compound	symmetry	theory	volume [Å³ per atom]	measured
rock-salt lutetium mononitride	-	PBE+D3(BJ)	13	volume 13.53 Å³/atom (diffraction)
Co2NiSi6	Cmmm	PET-OMAD-S (machine-learned potential)	13	-